Calculated properties

Formula; Symmetry; Case; Functional; Result; expt.
VSnS4; Cmmm; at 1.5 GPa; GGA-PBEsol; "cell parameter a 7.987 Å; b 8.018 Å; length of lattice vector c 3.723 Å; mass density 4.150 g/cm^3; average distance from each atom to its closest neighbor 2.365 Å; shortest center-to-vertex distance in the S coordination polyhedron 2.329 Å"; -
Co2IrPd2Si5; P4mm, no. 99; at 3 GPa; GGA-PBEsol; "cell parameter a 2.833 Å; length of lattice vector c 15.13 Å; mass density 9.074 g/cm^3; average distance from each atom to its closest neighbor 2.458 Å; shortest center-to-vertex distance in the Pd coordination polyhedron 2.588 Å; distance from palladium to the furthest atom in its first coordination sphere 3.071 Å"; -
Zr4Nb2C3N3; P-3m1; +3.6% uniaxial strain along [11-20]; GGA-PBEsol; "cell parameter a 3.227 Å; length of lattice vector c 15.59 Å; mass density 7.280 g/cm^3; average distance from each atom to its closest neighbor 2.249 Å; shortest center-to-vertex distance in the C coordination polyhedron 2.211 Å; distance from carbon to the furthest atom in its first coordination sphere 2.315 Å"; -
AsGa2AlN4; P-4m2, no. 115; -; GGA-PBEsol; "cell parameter a 3.217 Å; length of lattice vector c 9.366 Å; mass density 5.095 g/cm^3; average distance from each atom to its closest neighbor 1.960 Å; shortest center-to-vertex distance in the As coordination polyhedron 2.151 Å; distance from arsenic to the furthest atom in its first coordination sphere 2.151 Å"; -
AlIn3Sb2Bi2; Fmm2, no. 42; uniaxial strain ε = +1% along [010]; GGA-PBE; "cell parameter a 9.610 Å; b 9.777 Å; length of lattice vector c 10.11 Å; mass density 7.223 g/cm^3; average distance from each atom to its closest neighbor 2.955 Å; shortest center-to-vertex distance in the Al coordination polyhedron 2.844 Å"; -
CeYCo6B4; P6/mmm, no. 191; (0001) in-plane biaxial strain of +1.5%; GGA-PBEsol; "cell parameter a 5.030 Å; length of lattice vector c 5.892 Å; mass density 8.050 g/cm^3; average distance from each atom to its closest neighbor 2.207 Å; shortest center-to-vertex distance in the Y coordination polyhedron 2.904 Å; distance from yttrium to the furthest atom in its first coordination sphere 2.946 Å"; -
InSe; -; sheet; GGA-PBEsol; "cell parameter a 4.003 Å; b 11.04 Å; average distance from each atom to its closest neighbor 2.644 Å; thickness t measured between outermost atomic centres 3.376 Å"; -
InGaBi2; P4/mmm, no. 123; (001) in-plane biaxial strain of +4.5%; GGA-PBE; "cell parameter a 4.215 Å; length of lattice vector c 6.645 Å; mass density 8.476 g/cm^3; average distance from each atom to its closest neighbor 3.285 Å; shortest center-to-vertex distance in the Bi coordination polyhedron 3.249 Å; distance from bismuth to the furthest atom in its first coordination sphere 4.215 Å"; -
Ga3As2Sb; P2/m, no. 10; -; r2SCAN meta-GGA; "cell parameter a 6.662 Å; b 3.868 Å; length of lattice vector c 9.567 Å; mass density 6.476 g/cm^3; average distance from each atom to its closest neighbor 2.682 Å; β (conventional cell) 90.22 °"; -
lanthanum indate; R-3c, no. 167; uniaxial strain ε = +1% along [0001]; GGA-PBEsol; "cell parameter a 5.869 Å; length of lattice vector c 14.08 Å; mass density 7.157 g/cm^3; average distance from each atom to its closest neighbor 2.185 Å; shortest center-to-vertex distance in the O coordination polyhedron 2.152 Å; distance from oxygen to the furthest atom in its first coordination sphere 2.316 Å"; -
Sc5Al2N7; R-3m; -; GGA-PBE; "cell parameter a 3.114 Å; length of lattice vector c 53.34 Å; mass density 4.190 g/cm^3; average distance from each atom to its closest neighbor 2.193 Å; shortest center-to-vertex distance in the N coordination polyhedron 2.121 Å; distance from nitrogen to the furthest atom in its first coordination sphere 2.231 Å"; -
W2MoGeSi5; Cm; -3% uniaxial strain along [001]; GGA-PBE; "cell parameter a 8.573 Å; b 3.271 Å; length of lattice vector c 9.451 Å; mass density 9.120 g/cm^3; average distance from each atom to its closest neighbor 2.608 Å; shortest center-to-vertex distance in the Ge coordination polyhedron 2.639 Å"; -
HfCo3C4; P6_3/m, no. 176; -; GGA-PBE; "cell parameter a 7.738 Å; length of lattice vector c 3.029 Å"; -
GeAs2STe3; Imm2, no. 44; -; GGA-PBE; "cell parameter a 5.715 Å; b 5.749 Å; length of lattice vector c 11.85 Å; mass density 5.437 g/cm^3; average distance from each atom to its closest neighbor 2.572 Å; shortest center-to-vertex distance in the S coordination polyhedron 2.327 Å"; -
NbPF; Cmmm; -; GGA-PBEsol; "cell parameter a 7.689 Å; b 9.213 Å; length of lattice vector c 2.700 Å; mass density 4.962 g/cm^3; average distance from each atom to its closest neighbor 2.271 Å"; -
PdNiZn2; P4/mmm; -; GGA-PBE; "cell parameter a 3.033 Å; length of lattice vector c 5.780 Å; mass density 9.239 g/cm^3; average distance from each atom to its closest neighbor 2.558 Å"; -
GaSn; I-4m2, no. 119; -; GGA-PBE; "cell parameter a 5.558 Å; length of lattice vector c 3.104 Å; mass density 6.526 g/cm^3; average distance from each atom to its closest neighbor 2.885 Å"; -
Mn6NiGe4; R-3m; -; GGA-PBE; "cell parameter a 5.163 Å; length of lattice vector c 19.24 Å"; -
NiAl5; C2/m, no. 12; -; r2SCAN meta-GGA; "cell parameter a 4.703 Å; b 8.291 Å; length of lattice vector c 4.731 Å; mass density 3.703 g/cm^3; average distance from each atom to its closest neighbor 2.695 Å; β (conventional cell) 109.7 °"; -
C54 TiSi2; Fddd; +2.25% biaxial strain in the (001) plane; GGA-PBE; "cell parameter a 4.910 Å; b 8.448 Å; length of lattice vector c 8.507 Å; mass density 3.917 g/cm^3; average distance from each atom to its closest neighbor 2.549 Å; shortest center-to-vertex distance in the Ti coordination polyhedron 2.561 Å"; "TiSi2 (Fddd): a = 4.8, b = 8.268, c = 8.552 Å (diffraction, on the paper's own axes); unstrained TiSi2 (orthorhombic, Fddd): density = 3.9 g/cm³"
Cs3La3Si2I4; Cc, no. 9; -; GGA-PBE; "cell parameter a 10.25 Å; b 14.52 Å; length of lattice vector c 15.59 Å; mass density 4.140 g/cm^3; average distance from each atom to its closest neighbor 3.250 Å; β (conventional cell) 107.4 °"; -
Al3PAsSb; P3m1; -; r2SCAN meta-GGA; "cell parameter a 4.080 Å; length of lattice vector c 10.04 Å; mass density 3.541 g/cm^3; average distance from each atom to its closest neighbor 2.450 Å"; -
high quartz (silica); -; (11-20) in-plane biaxial strain of -3%; GGA-PBE; "cell parameter a 5.058 Å; length of lattice vector c 5.444 Å; mass density 2.410 g/cm^3; average distance from each atom to its closest neighbor 1.621 Å; shortest center-to-vertex distance in the O coordination polyhedron 1.618 Å; distance from oxygen to the furthest atom in its first coordination sphere 1.629 Å"; "unstrained SiO2 (high quartz, P6222): density = 2.52 g/cm³ (theoretical density, high-temperature phase); unstrained SiO2 (β-quartz, P6222): a = 5.01, c = 5.47 Å (high-temperature phase)"
TaNbCo4; P-6m2, no. 187; ferromagnetic order; GGA-PBEsol; "cell parameter a 4.697 Å; length of lattice vector c 7.653 Å; mass density 11.57 g/cm^3; average distance from each atom to its closest neighbor 2.471 Å"; -
MnFe2Ni3; Pmmm; -2.4% biaxial strain in the (100) plane; GGA-PBEsol; "cell parameter a 2.490 Å; b 3.457 Å; length of lattice vector c 7.214 Å; mass density 9.162 g/cm^3; average distance from each atom to its closest neighbor 2.403 Å; shortest center-to-vertex distance in the Ni coordination polyhedron 2.397 Å"; -
EuSrTi2O6; I-42m, no. 121; -; GGA-PBEsol; "cell parameter a 5.456 Å; length of lattice vector c 7.842 Å; mass density 6.136 g/cm^3; average distance from each atom to its closest neighbor 2.073 Å; shortest center-to-vertex distance in the Eu coordination polyhedron 2.506 Å; distance from europium to the furthest atom in its first coordination sphere 3.009 Å"; -
InGaSc2N4; R3m, no. 160; (0001) in-plane biaxial strain of +1.5%; GGA-PBE; "cell parameter a 3.488 Å; length of lattice vector c 33.22 Å; mass density 4.705 g/cm^3; average distance from each atom to its closest neighbor 2.078 Å; shortest center-to-vertex distance in the Ga coordination polyhedron 1.951 Å; distance from gallium to the furthest atom in its first coordination sphere 2.098 Å"; -
NaZnF3; Cmcm; at 16 GPa; GGA-PBE; "cell parameter a 2.958 Å; b 9.488 Å; length of lattice vector c 7.254 Å; mass density 4.744 g/cm^3; average distance from each atom to its closest neighbor 2.033 Å; average distance from the Na site to its 6 nearest neighbors 2.251 Å"; -
SrTi2ZrO6; P4/mmm, no. 123; at 4 GPa; GGA-PBEsol; "cell parameter a 3.833 Å; length of lattice vector c 7.604 Å; mass density 5.509 g/cm^3; average distance from each atom to its closest neighbor 2.048 Å; shortest center-to-vertex distance in the Sr coordination polyhedron 2.710 Å; distance from strontium to the furthest atom in its first coordination sphere 2.843 Å"; -
Sn4TiS2Se8; P-3m1, no. 164; at 6 GPa; PBE+D3(BJ); "cell parameter a 3.665 Å; length of lattice vector c 27.52 Å; mass density 6.322 g/cm^3; average distance from each atom to its closest neighbor 2.619 Å; average distance from the Ti site to its 6 nearest neighbors 2.560 Å"; -
TiNbSi2; Pmmm; +1.5% uniaxial strain along [010]; DFT-LDA; "cell parameter a 3.489 Å; b 3.796 Å; length of lattice vector c 4.406 Å; mass density 5.604 g/cm^3; average distance from each atom to its closest neighbor 2.578 Å; shortest center-to-vertex distance in the Nb coordination polyhedron 2.578 Å"; -
MgCd2S3; P6_3mc, no. 186; at 4.5 GPa; r2SCAN meta-GGA; "cell parameter a 4.027 Å; length of lattice vector c 19.63 Å; mass density 4.161 g/cm^3; average distance from each atom to its closest neighbor 2.444 Å; shortest center-to-vertex distance in the S coordination polyhedron 2.395 Å; distance from sulfur to the furthest atom in its first coordination sphere 2.498 Å"; -